Compound	Space group	System	Theory	Remark	Computed band gap [eV]	measured
CsBe<sub>4</sub>Bi<sub>3</sub>	P4/mmm	-	M06-SX	doubtful: the gap is so narrow that the bands may be crossed or inverted	0.1	-
Cs<sub>2</sub>GeI<sub>4</sub>	I4/mmm	-	r²SCAN	-	1.1	-
rock-salt GeSe	Fm-3m	at 2 GPa	vdW-DF	-	0.4	GeSe (Pnma) at ambient pressure: band gap 1.0 eV (single crystal, optical absorption)
Ca<sub>2</sub>La<sub>2</sub>Pd<sub>2</sub>CuAg	Cm	at 0.5 GPa	LDA	-	0.0	-
yttrium monotelluride	P-6m2	-	HISS	-	0.0	YTe (Fm-3m): band gap 0 eV (a metal, no gap)
C4H12Cl2PtS2	P21/c	-	rMGGAC	-	3.3	-
Pd<sub>5</sub>PbAs	P4/mmm	-	HSE06	-	0.0	-
HfMoPtS<sub>6</sub>	P3m1	-	HSE06+D3(BJ)	-	0.0	-
okayamalite (Ca<sub>2</sub>B<sub>2</sub>SiO<sub>7</sub>)	-	ε_[100] = -1%, uniaxial	GW (G0W0 from PBEsol)	-	8.3	-
RbTlZn<sub>2</sub>P<sub>2</sub>	P-3m1	-	HSE12	-	1.2	-
brannerite-type zinc metavanadate	C2/m	-	MS1	-	2.4	band gap 2.09 eV (powder, diffuse reflectance)
Ni<sub>2</sub>MoS<sub>2</sub>Se<sub>4</sub>	P3m1	at the lattice parameters of V<sub>2</sub>MoS<sub>2</sub>Se<sub>4</sub>	r2SCAN+rVV10	-	0.0	-
Nb<sub>3</sub>Fe<sub>8</sub>Zn	P3m1	-	HSE06	not the ground state	0.0	-
AuCuBi<sub>2</sub>O<sub>2</sub>Se<sub>2</sub>	P-4m2	-	sX-LDA	-	1.0	-
C2HgN2Se2	C2/m	at 2 GPa	B1WC	-	2.8	-
ordered NbCoSi<sub>0.5</sub>Ge<sub>0.5</sub>	P-4m2	ε_[001] = +1.2%, uniaxial	r²SCAN	-	1.2	-
Cu<sub>6</sub>Fe<sub>2</sub>SnS<sub>8</sub>	P-4m2	-	PBEsol	not the ground state	0.0	-
Cu<sub>2</sub>CrSe<sub>4</sub>	I-42m	ε_[001] = +1%, uniaxial	r2SCANh	-	0.8	-
SrCu<sub>2</sub>GeS<sub>4</sub>	I-42m	at the lattice parameters of CaCu<sub>2</sub>GeS<sub>4</sub>	HSE06	-	2.6	unstrained SrCu2GeS4 (trigonal): band gap 2.8 eV
ScSiO	R-3m	-	PBEsol	doubtful: the gap is so narrow that the bands may be crossed or inverted	0.1	-
ordered AgCd<sub>0.5</sub>Zn<sub>1.5</sub>GaS<sub>4</sub>	P1	at 8 GPa	LDA	-	1.6	-
Tl2MnSiTe4	I-42m	-	TPSSh	-	1.1	-
Cu<sub>5</sub>Ir	Cmmm	-	N12	-	0.0	-
SrCuSe<sub>2</sub>	Cmcm	ε<sub>biax</sub> = +2.4% in the (001) plane	HSE06	-	0.0	-
PbSnS2	Amm2	-	v2-sregTM	-	0.7	PbSnS2 (Pnma): optical gap 1.05 eV
WAlO<sub>4</sub>	C2/m	ε<sub>biax</sub> = -1.2% in the (001) plane	r2SCAN0	-	3.3	-
ordered Ga<sub>0.5</sub>Al<sub>0.5</sub>As<sub>0.25</sub>Sb<sub>0.75</sub>	Fmm2	Amm2 ordering	HSE06	-	1.0	-
YTaIr<sub>2</sub>Sb<sub>2</sub>	Pmn2<sub>1</sub>	-	r2SCAN0	-	2.3	-
In<sub>2</sub>AuSb	Amm2	-	HSE12s	-	0.0	-
K4NiO4	C2/m	spins alternating (001) planes	r²SCAN	-	0.2	-
ordered RuAl<sub>1.5</sub>Ga<sub>0.5</sub>	C2	-	vdW-DF3-opt1	doubtful: the gap is so narrow that the bands may be crossed or inverted	0.1	-
TaPt2S2Se4	P3m1	on the lattice of TaSn2S2Se4	r2SCAN+rVV10	-	0.0	-